Calculated properties

compound	symmetry	system	theory	remark	result	experimental value
ordered CoGe₀.₁₂₅Si₀.₈₇₅	Cm	-	DFT-PBEsol	-	theoretical density 6.704 g/cm^3; mean nearest-neighbor separation 2.264 Å; a-axis lattice constant 11.92 Å; b-axis length 5.818 Å; cell parameter along the c axis 5.291 Å; cell angle beta (conventional cell) 90.03 °	-
LiAlF₄	P-43m	-	GW (G0W0@PBE)	-	calculated E_gap 11.7 eV	-
CoAg2Al3	P3m1	spins ferromagnetic	DFT-r2SCAN	-	calculated E_gap 0.0 eV	-
TiNb₂MoN₄	P3m1	(11-20)-plane biaxial strain: +0.5%	DFT-PBEsol	-	near-Fermi-level density of states (DOS, window half-width ≈ 0.2 eV) 0.373 states/eV per atom; ΔE vs. the undeformed cell 1.241 meV per atom; average in-plane stress (σxx + σyy)/2 (tensile > 0) 3.659 GPa	-
ordered In₀.₂₅Al₀.₇₅N	P3m1	(0001)-plane biaxial strain: -1.5%	HSE06@PBE	-	calculated minimum vertical band gap 2.478 eV	-
ordered Zr₀.₂₅Ti₀.₇₅O₂	Cmmm	sheared by +1.5% between the [100] and [010] axes	DFT (LDA)	-	lowest optical phonon frequency at Γ (imaginary shown as negative) -63.09 cm^-1	-
InAlAs2	F-43m	-	HSE06@PBE	-	calculated E_gap 1.4 eV	-
Ag₂TaNbO₆	R3	(0001) biaxial strain, ε∥ = +3.6%, ε⊥ = 0	TPSS	-	calculated E_gap 2.1 eV	-
HgCd4Te5	I-4	on the lattice of HgZn4Te5	DFT-PBE	-	hole conductivity effective mass (directional harmonic mean) 0.155 m_0	-
rock-salt SiC	-	-	PET-OMat-S (machine-learned potential)	-	V/N 8 Å^3/atom	SiC (R3m): volume 10.33 Å³/atom (diffraction)
ordered Pd₂Ge₀.₅Si₀.₅	Pmmn	-	AM05	-	near-Fermi-level density of states (DOS, window half-width ≈ 0.4 eV) 0.474 states/eV per atom	-
ScInC3N6	R3c	-	MACE-MPA-0 (machine-learned potential)	-	K0 76 GPa	-
ordered ZrSi₀.₇₅Ge₀.₂₅	P2/m	-	PET-OMat-S (machine-learned potential)	-	shear modulus (VRH average) 30.37 GPa; VRH-averaged elastic modulus E 82.95 GPa; VRH Poisson's ratio 0.366; longitudinal acoustic velocity (polycrystalline average) 4.969 km/s; S-wave velocity of the polycrystalline material 2.286 km/s; Debye characteristic temperature from elastic data 289.2 K	-
wurtzite ZnO	P63mc	-	GW (G0W0@PBE)	-	calculated E_gap 2.0 eV	band gap 3.2 eV (300 K)
VTa₂CN₂	P3m1	-	DFT-PBEsol	-	theoretical density 12.33 g/cm^3; mean nearest-neighbor separation 2.157 Å; a-axis lattice constant 2.904 Å; cell parameter along the c axis 8.349 Å; average Ta-site bond length (6 nearest neighbors) 2.207 Å	-
ZrTaSi₂	P4/mmm	-	DFT-r2SCAN	-	Debye characteristic temperature from elastic data 369.2 K	-
TaWAs₂	Pmm2	(100) biaxial strain, ε∥ = -3.6%, ε⊥ = 0	PET-OMat-S (machine-learned potential)	-	ΔE vs. the undeformed cell 71.20 meV per atom; average in-plane stress (σxx + σyy)/2 (tensile > 0) -20.44 GPa	-
Ga₂AlSbAs₂	I-4m2	-	DFT-PBEsol	-	calculated minimum vertical band gap 0.260 eV	-
Hf₂ZrTiSi₄	Pm	-	PET-OMAD-S (machine-learned potential)	-	lowest optical phonon frequency at Γ (imaginary shown as negative) 113.6 cm^-1	-
Si₇C	Cm	-	DFT-r2SCAN	-	average C-site bond length (4 nearest neighbors) 2.050 Å	-
HfVAlC	P-6m2	P3m1 site ordering, fraction of unlike pairs = 0%	vdW-DF-cx	doubtful: it includes the strain energy of another functional's geometry	ΔEf -0.6 eV per atom	-
YBr₃	Pm-3m	-	DFT-HSE06	-	calculated E_gap 4.2 eV	-
LuInGa2O6	P-3m1	-1% biaxial strain in the (0001) plane	DFT-PBEsol	-	lowest optical phonon frequency at Γ (imaginary shown as negative) 76.94 cm^-1	-
ZrSiSe	P4/nmm	-	MACE-MPA-0 (machine-learned potential)	-	ΔEf -1.1 eV per atom	-
Os₂BSb	P2₁	-	SevenNet-l3i5 (machine-learned potential)	doubtful: it relaxed to a cell whose proportions differ from the given one's by over 8%	K0 176 GPa	-
hexagonal GaP	-	(0001)-plane biaxial strain: +0.75%	GW (G0W0@PBEsol)	-	calculated minimum vertical band gap 1.854 eV	GaP (P63mc): band gap 2.19 eV (nanostructure, film, 10 K, photoluminescence excitation)
LaBiAl₂O₆	R32	(0001)-plane biaxial strain: +0.75%	CHGNet 0.3.0+D3(BJ) (machine-learned potential)	-	ΔE vs. the undeformed cell 1.317 meV per atom; average in-plane stress (σxx + σyy)/2 (tensile > 0) 2.619 GPa	-
TiGeO₄	Pmmm	+2% [100] uniaxial strain, lateral dimensions fixed	DFT-HSE06	-	calculated E_gap 2.8 eV	-
SnSi2Ge3	Cc	+1.5% biaxial strain in the (001) plane, other dimensions held	DFT-PBE	-	ΔE vs. the undeformed cell 5.088 meV per atom; average in-plane stress (σxx + σyy)/2 (tensile > 0) 2.278 GPa	-
MoSe₂	-	nanosheet	DFT-PBEsol	-	a-axis lattice constant 3.268 Å; mean nearest-neighbor separation 2.516 Å; thickness between the outermost atoms 3.327 Å	-
SnC₂O₆	C2	-	DFT-r2SCAN	doubtful: it includes the strain energy of another functional's geometry	ΔEf -1.2 eV per atom	-
Ga₅AlP₃As₃	Cm	-	HSE06@PBE	-	calculated E_gap 1.9 eV	-